Computed values

1. Ba2ZrTiO6 in P4/mmm, started as Pmm2: DFT-PBE cell volume per atom 14.1 Å3/atom
2. β-PbF2: DFT-PBE (remark: without LO-TO splitting) highest optical phonon frequency at Γ 237 cm-1 [experiment: highest zone-centre phonon 257 cm⁻¹ (300 K, Raman scattering)]
3. NbRuRhCo in Pmmm, +3% biaxial strain in the (001) plane: PET-OMat-S (machine-learned potential) E(ε) − E(0) 26.57 meV atom⁻¹, mean in-plane stress (negative in compression) 9.805 GPa
4. Pt2SnTe6 in P-3m1, -3% uniaxial strain along [1-100], other dimensions held: r2SCAN+D3(BJ) DOS near EF (about ±0.2 eV) 0.415 states/eV per atom
5. GaHg in P213: DFT-PBE DOS near EF (about ±0.2 eV) 0.448 states/eV per atom
6. cubic perovskite PbHfO3: DFT-PBE (remark: doubtful) hole effective mass (harmonic mean over directions) 1.653 mₑ
7. HfTiNb2N4 in P2/m, -2% uniaxial strain along [010]: DFT-PBEsol DOS near EF (about ±0.2 eV) 0.407 states/eV per atom, E(ε) − E(0) 5.187 meV atom⁻¹, applied uniaxial stress (σ > 0 for tension) -7.694 GPa
8. cubic ZrN, +2.25% uniaxial strain along [001], other dimensions held: PET-OMAD-S (machine-learned potential) lowest zone-centre optic mode frequency (negative when imaginary) 440.6 cm-1
9. MnRuPt3Ni3 in P4mm: DFT-PBEsol DOS near EF (about ±0.2 eV) 1.284 states/eV per atom, spin polarisation in the vicinity of the Fermi level -13.96 %, largest atomic spin magnetic moment 3.508 μB
10. YSc2N3 in P-3m1, -1.6% uniaxial strain along [1-100]: DFT-PBE unit-cell parameter a 3.254 Å, c lattice constant 8.076 Å, theoretical density 4.904 g cm⁻³, mean nearest-neighbour distance 2.286 Å, shortest Y nearest-neighbour distance 2.373 Å, longest Y bond length in the first coordination shell 2.387 Å
11. Ge2Si in C2/m: Tersoff (force field) lowest zone-centre optic mode frequency (negative when imaginary) 142.0 cm-1
12. HfZr4O10 in R-3m: DFT-PBEsol (remark: without LO-TO splitting) highest optical phonon frequency at Γ 634 cm-1
13. Ti2N2FBr in Pmm2: DFT (r2SCAN) (remark: doubtful) hole effective mass (harmonic mean over directions) 0.351 mₑ
14. HfTe2, 2D sheet, on the lattice of VTe2: DFT-PBEsol (remark: doubtful) DOS near EF (about ±0.2 eV) 0.599 states/eV per atom
15. sphalerite-type CdTe: PBE+D3(BJ) formation energy from the elements -0.30 eV/atom [experiment: formation enthalpy -93 kJ/mol, or -0.48 eV/atom (298 K, thermochemical tables)]
16. RuRhCo2 in Cmmm, -0.8% biaxial strain in the (001) plane: RPBE net magnetic moment μ 0.51 Bohr magnetons per atom
17. K3BiMn2O6 in Fddd: PBE+U cell volume per atom 15.0 Å3/atom
18. Hf2TiCN2 in Imm2: PET-OMAD-S (machine-learned potential) (remark: without LO-TO splitting) highest optical phonon frequency at Γ 655 cm-1
19. ScGe2SbTe5 in P3m1: DFT (LDA) electron band mass 0.65 mₑ
20. Zr2CN in Pmmn: SCAN (remark: doubtful: it includes the strain energy of another functional's geometry) relative energy E_rel (reference: Pm ordering) 3.209 meV atom⁻¹
21. K4AgAuBiSb in Cm: SevenNet-0 (machine-learned potential) bulk modulus K 14 GPa
22. Pb3Ti2SnO9 in P4mm, +2% biaxial strain in the (100) plane: DFT-PBEsol cell volume per atom 13.2 Å3/atom
23. MgZnGe2O6 in C2/c: DFT (r2SCAN) theoretical minimum direct band gap 3.278 eV
24. Sr6SnGeO2 in Pmma, Pmma order with 67% unlike pairs: optB88-vdW (remark: doubtful: it includes the strain energy of another functional's geometry) relative energy E_rel (reference: Imm2 ordering) -0.447 meV atom⁻¹